Calculated properties

PET-MAD-S 1.6 (machine-learned potential) predicts that AgGaSeTe (Cm) (uniaxial strain ε = -0.8% along [001]) has a cell volume per atom of 23.2 Å³ per atom.

LDA (VWN) gives RuPt (R-3m) (+0.5% biaxial strain in the (0001) plane) a theoretical band gap E_g of 0.00 eV.

PBE+D3(BJ) predicts that TaCl5 (P21/c) (remark: doubtful) has a lattice parameter a of 6.598 Å, a unit-cell edge length b of 11.93 Å, a lattice constant c of 10.06 Å and a lattice parameter β (conventional cell) of 116.3 °.

LDA predicts that Na6GeS (P-6m2) has a DOS within ~0.2 eV of E_F of 0.280 states/eV per atom.

LDA predicts that CoNi2Cu3 (Cm) has a theoretical band gap E_g of 0.00 eV.

PBE predicts that TiTaMo6 (P4/mmm) (+3% uniaxial strain along [100]) has a DOS within ~0.2 eV of E_F of 0.596 states/eV per atom, a strain energy per atom of 9.351 meV atom⁻¹ and an applied uniaxial stress (σ > 0 for tension) of 6.298 GPa.

MACE-MPA-0 (machine-learned potential) predicts that IrNi3Si8 (P4/mmm) has a ΔE_f of -0.39 eV/atom.

MACE-MPA-0 (machine-learned potential) gives SrSnO3 (P4/mbm) a cell volume per atom of 13.7 Å³ per atom. When SrSnO3 (Pnma) is measured, the volume is 13.07 Å³/atom (diffraction).

r2SCAN gives CV2 (P-3m1) ((0001) in-plane biaxial strain of +0.75%) a cell volume per atom of 10.9 Å³ per atom. Experimentally, unstrained CV2 (Pbcn) has a volume of 10.99 Å³/atom (diffraction).

PBEsol gives MgLa2O4 (I4/mmm) a theoretical density of 6.528 g/cm³, a nearest-neighbor distance averaged over all atoms of 2.118 Å, a lattice parameter a of 3.873 Å, a lattice constant c of 12.42 Å and an average distance from the La site to its first coordination shell of 2.304 Å.

PBE gives wurtzite CdSe a C33 of 73.51 GPa, a C44 of 12.70 GPa, a Poisson's ratio (Hill) of 0.354, a v_L (polycrystal) of 3.483 km s⁻¹, a transverse acoustic velocity v_T in polycrystalline form of 1.657 km s⁻¹ and a Debye temperature from elastic constants of 178.9 K. When it is measured, the C33 is 84.51 GPa (wurtzite, single crystal, 298 K, adiabatic), the C44 is 13.17 GPa (hexagonal, single crystal, constant electric field), the Poisson's ratio is 0.37, the longitudinal speed of sound is 3.57 km/s (single crystal, low temperature, resonant Brillouin scattering), the transverse speed of sound is 1540 m/s (hexagonal, class 6mm, piezoelectrically stiffened shear mode v4D) and the Debye temperature is 181 K.

PBEsol predicts that Cu4Al3 (C2/m) (+2% equibiaxial strain in (001), other strain components zero) has a DOS within ~0.2 eV of E_F of 0.273 states/eV per atom, a strain energy per atom of 8.291 meV atom⁻¹ and a ⟨σ_∥⟩ (tension positive) of 5.197 GPa.

r2SCAN gives Ti2V2Si3Pd (Pmmm) (at the lattice parameters of Ti2V2Si3Ge) a nearest-neighbor distance averaged over all atoms of 2.509 Å and a mean Pd-site bond distance (CN = 12) of 2.774 Å.

CHGNet 0.3.0+D3(BJ) (machine-learned potential) predicts that Cd2SSe (P3m1) (remark: without LO-TO splitting) has a top zone-centre optical mode of 258 1/cm.

PBE gives WMoN2 (P-6m2) (at the lattice parameters of TaMoN2) a DOS within ~0.2 eV of E_F of 0.601 states/eV per atom.

PET-OMat-S (machine-learned potential) gives RuCoSi4 (R-3m) a shear modulus (VRH average) of 44.74 GPa, a polycrystalline Young's modulus (Hill) of 122.7 GPa, a C11 of 202.7 GPa, a C12 of 118.4 GPa, a C13 of 143.6 GPa and a C33 of 221.8 GPa.